Calculated properties

Mg5 S3 Se3 Zn1 (space group R3) by LDA → average volume per atom 23.4 Å^3/atom
La2 Se4 Sr1 (space group Fd-3m) by PET-OMAD-S (machine-learned potential) → average volume per atom 35.2 Å^3/atom
Cl3 H1 Rb4 (space group Pm-3m) by PBEsol → average volume per atom 33.8 Å^3/atom
ThCr2Si2-type SrCo2Si2 (space group I4/mmm) by PET-OMat-S (machine-learned potential) → average volume per atom 16.7 Å^3/atom
Be1 Mg2 Te5 Zn2 (space group R3m) by PBEsol → average volume per atom 28.7 Å^3/atom
Cd2ZnSeSTe (space group C2) by Stillinger-Weber (force field) → average volume per atom 26.9 Å^3/atom
Mn2 Sb2 Sr1 (space group P-3m1), -2% (0001) biaxial strain by HISS (remark: not the ground state; doubtful: it relaxed to a cell whose proportions differ from the given one's by over 8%) → average volume per atom 28.9 Å^3/atom
1T-PdTe₂, ε_[11-20] = -2%, uniaxial by PBEsol → average volume per atom 23.8 Å^3/atom [experiment: unstrained PdTe2 (P-3m1): volume = 23.90 Å³/atom (113 K, diffraction)]
Au1 Pd1 Ti4 (space group Cmmm) by PBEsol → average volume per atom 16.1 Å^3/atom
Ca2 Ga1 Sc3 Te8 (space group Pm) by PET-OMat-S (machine-learned potential) → average volume per atom 33.6 Å^3/atom
N1 O1 P1 (space group Cc), +1.5% (001) biaxial strain by vdW-DF-C09 → average volume per atom 12.0 Å^3/atom
HfZrSe2Te2 (space group Pm) by optB88-vdW → average volume per atom 28.8 Å^3/atom
Ge1 S2 (space group Pna2₁) by r²SCAN → average volume per atom 24.0 Å^3/atom [experiment: Ge1 S2 (I-42d): volume = 22.88 Å³/atom (diffraction)]
YAu2Al3 (space group P6/mmm) by r2SCAN+SOC → average volume per atom 18.5 Å^3/atom
WPdPt (space group Cmcm), +3.6% biaxial strain in the (100) plane by r²SCAN → average volume per atom 15.8 Å^3/atom
N4 Nb1 Ta2 V1 (space group Pmm2) by HSEsol → average volume per atom 10.0 Å^3/atom